{"compound": "NiPd (11-20) surface", "space_group": "R-3m", "system": "thickness t = 4.0 Å", "method": "DFT (PBE)", "mean nearest-neighbour (NN) spacing [Å]": 2.499, "height difference between the highest and lowest nuclei in the film [Å]": 2.709, "minimum atomic pair distance r_min [Å]": 2.298}
{"compound": "B1 rubidium fluoride", "method": "PBE+D3", "volume per atom [Å3/atom]": 23.1, "expt.": "volume 22.43 Å³/atom (diffraction)"}
{"compound": "fluorite-type titanium(II) hydride (111) surface", "system": "thickness t = 10.2 Å", "method": "r2SCAN meta-GGA", "near-Fermi-level density of states (DOS, window half-width ≈ 0.2 eV) [states/eV per atom]": 0.630}
{"compound": "elemental tantalum", "system": "(001) thin film, ≈13 Å thick, Ta → In substitution at the outermost Ta sites", "method": "DFT (PBE)", "workfunction [eV]": 3.68}
{"compound": "Mg2ZnO3 (11-20) surface", "space_group": "P-3m1", "system": "thickness t = 9.0 Å", "method": "HSE06 hybrid DFT", "theoretical lowest direct band-gap energy E_dir [eV]": 2.946}
{"compound": "TaMoN2", "space_group": "P3", "system": "neutral V_Ta defect (6-fold site), 36-atom host supercell, chemical potentials taken from the elemental phases", "method": "r²SCAN+SOC", "remark": "doubtful: it includes the strain energy of another functional's geometry", "energy of formation [eV]": 1.03}
{"compound": "LuLaTe6", "space_group": "Amm2", "system": "atomically thin sheet, number of layers: 2", "method": "PBE+D3(BJ)", "remark": "doubtful", "energy of cleavage [J m-2]": 0.65}
{"compound": "magnesium titanium trioxide", "system": "atomically thin sheet", "method": "r2SCAN meta-GGA", "EA [eV]": 1.43}
{"compound": "Ta3C2N", "space_group": "R32", "method": "r2SCAN meta-GGA", "heat of formation [eV atom⁻¹]": -0.66}
{"compound": "D024 ThPd3", "system": "neutral V_Pd defect (site 1 of 2), supercell size: 32 atoms, chemical potential limit: Pd-rich", "method": "MACE-MPA-0 (machine-learned potential)", "energy of formation [eV]": 1.82}
{"compound": "romarchite (tin(II) oxide)", "system": "Bi_Sn defect, substitution level 1/16", "method": "DFT-LDA", "near-Fermi-level density of states (DOS, window half-width ≈ 0.4 eV) [states/eV per atom]": 0.082}
{"compound": "GeSiN2O (010) surface", "space_group": "Cm", "system": "thickness t = 6.0 Å", "method": "PBE+D3(BJ)", "VBM depth below vacuum [eV]": 6.44}
{"compound": "Hf2GeSi3 (100) surface", "space_group": "C2", "system": "thickness t = 4.4 Å", "method": "DFT (PBE)", "near-Fermi-level density of states (DOS, window half-width ≈ 0.2 eV) [states/eV per atom]": 0.571}
{"compound": "FeNiB2 (100) surface", "space_group": "I-4m2", "system": "thickness t = 7.4 Å", "method": "DFT (PBE)", "surface energy per unit area [J m-2]": 2.79}
{"compound": "RuPdGe2 (010) surface", "space_group": "Pmn2_1", "system": "thickness t = 5.8 Å", "method": "DFT (PBE)", "workfunction [eV]": 4.76}
{"compound": "CdHg2ZnS2Se2", "space_group": "Pmm2", "method": "DFT (PBEsol)", "alloy formation enthalpy from the Pmm2 parent compounds Cd3ZnS2Se2 and Hg3ZnS2Se2 [meV/atom]": 1.592}
{"compound": "Sn3SbAs2", "space_group": "Immm", "method": "PET-OMAD-S (machine-learned potential)", "bulk modulus K [GPa]": 61}
{"compound": "GeSi4", "space_group": "Cm", "method": "r2SCAN meta-GGA", "unit-cell parameter a [Å]": 6.712, "unit cell dimension b [Å]": 3.875, "length of lattice vector c [Å]": 15.97}
{"compound": "Mg2Zn2TeSe3", "space_group": "Fmm2", "system": "Ga substituting for Zn, 25% Ga", "method": "DFT (PBE)", "unit-cell parameter a [Å]": 8.598, "unit cell dimension b [Å]": 8.512, "length of lattice vector c [Å]": 12.02, "average nearest-neighbor distance at the 4-coordinate dopant site [Å]": 2.672, "change in cell volume per atom [%]": 2.536}
{"compound": "Ga2SeS", "space_group": "P-6m2", "system": "Ge_Ga defect (next to 1 Ga and 3 Se), substitution level 1/16", "method": "PBE+D3(BJ)", "remark": "doubtful", "substitution energy [eV]": 1.57}
{"compound": "PtPdSi", "space_group": "C2/m", "system": "(010) surface, 3.9 Å film", "method": "DFT (PBEsol)", "mean nearest-neighbour (NN) spacing [Å]": 2.386, "height difference between the highest and lowest nuclei in the film [Å]": 2.033, "minimum atomic pair distance r_min [Å]": 2.375}
{"compound": "TiAl2", "system": "(001) thin film, ≈12 Å thick, Al → Si substitution at the outermost Al sites", "method": "PW91", "near-Fermi-level density of states (DOS, window half-width ≈ 0.2 eV) [states/eV per atom]": 0.524}
{"compound": "HfCoNiSi2 (100) surface", "space_group": "I-4m2", "system": "thickness t = 3.7 Å", "method": "DFT (PBEsol)", "surface energy per unit area [J m-2]": 2.38}
{"compound": "zirconium titanate (100) surface", "space_group": "I-4m2", "system": "thickness t = 7.8 Å", "method": "HSE06 hybrid DFT", "theoretical lowest direct band-gap energy E_dir [eV]": 4.762, "expt.": "bulk ZrTiO4 (alloy, Pbcn): band gap 3.65 eV (diffuse reflectance at room temperature)"}